Calculated properties

GGA-PBE run on TaNb(010) surface [Cmmm, no. 65], 18.6 Å thick film (remark: doubtful: it includes the strain energy of another functional's geometry) finished: surface energy = 2.21 J/m2
rev-vdW-DF2 run on VOCl [Pmmn], sheet, 1 layer finished: density of states within about 0.2 eV of the Fermi level = 0.789 states/eV per atom, spin polarisation near the Fermi level = 100 %, largest spin moment on one atom = 1.871 μB
GGA-PBE run on Na3AuS2 [R-3c, no. 167], neutral H interstitial (H_i), 24-atom supercell, referenced to the pure elements (remark: doubtful: it includes the strain energy of another functional's geometry) finished: formation energy = 1.62 eV
LDA run on zinc-blende gallium mononitride [F-43m, no. 216], neutral N vacancy (VN), 32-atom host supercell, Ga-rich regime (remark: doubtful: it includes the strain energy of another functional's geometry) finished: formation energy = 2.82 eV
PBE+D3(BJ) run on ZrTiSn2S8 [P2, no. 3] finished: volume = 21.6 Å³/atom
GGA-PBEsol run on TiHfCN [I-4m2], neutral C vacancy (next to 4 Hf and 2 Ti), 32-atom cell, from the pure elements finished: formation energy = 1.64 eV
GGA-PBEsol run on tungsten(IV) selenide, Nb substituting for W (NbW) in a sheet, 8.33% Nb-doped finished: work function = 5.30 eV
PET-MAD-S 1.6 (machine-learned potential) run on Al2CS [R3m, no. 160] finished: elastic constant C11 = 192.7 GPa, elastic constant C12 = 60.15 GPa, elastic constant C13 = 24.05 GPa, elastic constant C33 = 288.6 GPa, elastic constant C44 = -15.84 GPa
PBE+D3 run on magnesium metasilicate [C2/m, no. 12], Ga substituting for Mg (GaMg), on 1 of 6 sublattice sites (remark: doubtful) finished: net spin moment of the cell = 0.479 μB, largest spin moment on one atom = 0.357 μB
MACE-MPA-0 (machine-learned potential) run on AuCu3-type ScIn3 [Pm-3m] finished: volume = 23.3 Å³/atom [observed: volume = 22.18 Å³/atom (diffraction)]
MACE-MPA-0 (machine-learned potential) run on 3R-copper indium oxide, Si substituting for In (SiIn), on 1 of 7 sublattice sites finished: substitution energy = -2.03 eV
HSE06@PBE run on tin(IV) oxide [P-3m1, no. 164], 2D slab, 3-layer stack finished: computed band gap = 3.61 eV [observed: bulk SnO2 (P42/mnm): band gap = 3.5 eV (approximate)]
GGA-PBEsol run on normal spinel dimagnesium titanate, Cl substituting for O (ClO), 12.5% Cl-doped finished: net spin moment of the cell = 1 μB, largest spin moment on one atom = 0.335 μB
GGA-PBEsol run on HfZrC2 [R-3m], (10-10) surface, 3.8 Å film finished: electron affinity = 3.25 eV
GGA-PBE run on Mg6HgSn [P4/mmm, no. 123] finished: lattice constant a = 4.435 Å, lattice constant c = 9.002 Å
PET-MAD-S 1.6+D3(BJ) (machine-learned potential) run on MoSeTe [P-6m2, no. 187], Sb substituting for Te (SbTe), on 1 of 8 sublattice sites finished: substitution energy = 0.65 eV
AM05 run on Pb2SnSe3 [P-1, no. 2] (remark: doubtful: the k-points may have missed a band edge, or a crossing of bands) finished: computed gap between filled and empty levels = 0.038 eV
PBE+D3(BJ) run on Sb4Se3Te3 [P-1] finished: lattice constant a = 4.151 Å, lattice constant b = 7.098 Å, lattice constant c = 10.05 Å
GGA-PBEsol run on Ni2AsBi(11-20) surface [P-6m2, no. 187], 3.8 Å thick film finished: work function = 4.15 eV
GGA-PBE run on CdHg5Se6 [Pm, no. 6] finished: volume = 30.5 Å³/atom
LDA run on SnGe4Si [P3m1], (11-20) surface, 4.1 Å film, hydrogen-capped finished: ionization potential = 4.99 eV
MEAM (force field) run on CoPd [Pmmn], (100) surface, 4.0 Å film finished: surface energy = 1.97 J/m2
GGA-PBE run on LiAgTaNbO6 [C2, no. 5] finished: density = 5.976 g/cm³, mean distance to the nearest neighbour = 2.012 Å, lattice constant a = 5.159 Å, lattice constant b = 9.798 Å, lattice constant c = 5.373 Å, β of the conventional cell = 97.33 °
GGA-PBE run on HfZr3CN3 [I4mm, no. 107] finished: density of states within about 0.4 eV of the Fermi level = 0.274 states/eV per atom